Simulation summary

O4 Si1 Ti1 (space group Cmmm, no. 65) (constrained to the SnSiO4 lattice) was studied in LDA (VWN), where its calculated E_gap equals 0.95 eV.
ZrGeO4 (space group C2/m) was studied in rigid-ion Morse (force field) (remark: doubtful: it relaxed to a cell whose proportions differ from the given one's by over 8%; without LO-TO splitting), where its highest Γ-point phonon frequency equals 1005 cm-1. As measured, ZrGeO4 (I41/a) has a highest zone-centre phonon of 802 cm⁻¹ (powder, Raman spectroscopy).
O2 Si1 (space group Cmcm, no. 63) ((100)-plane biaxial strain: -0.5%) was studied in DFT (r2SCAN), where its energy relative to the unstrained structure equals 0.140 meV per atom and its half-trace of the in-plane stress tensor (compression negative) equals -0.330 GPa.
Al1 Ga1 N1 P1 (space group Pmm2, no. 25) (biaxially strained by +1% in the (001) plane, cell otherwise fixed) was studied in rSCAN (remark: doubtful: the gap is so narrow that the bands may be crossed or inverted), where its calculated lowest direct bandgap equals 0.139 eV.
Within vdW-DF-cx, N2 Sn1 Zn1 (space group P-6m2, no. 187) is found to have a density of electronic states g(E) within roughly 0.2 eV on either side of the Fermi level of 0.274 states/eV per atom.
A sheet of WMoS4 (-0.5% biaxial strain in its plane) was studied in DFT (PBE), where its mean NN distance equals 2.411 angstrom, its out-of-plane distance between the outermost atoms equals 3.146 angstrom, its shortest S–neighbor distance in the first coordination shell equals 2.408 angstrom and its maximum first-shell bond length around sulfur equals 2.417 angstrom.
Within DFT (PBEsol), Mg1 Se3 Te3 Zn5 (space group P3m1, no. 156) (applied [11-20]–[0001] shear of +1.12%) is found to have an average electron effective mass of 0.12 mₑ.
Within PET-OMat-S (machine-learned potential), Co1 Ni2 Ru1 (space group R-3m, no. 166) is found to have a bulk elastic modulus of 215 GPa.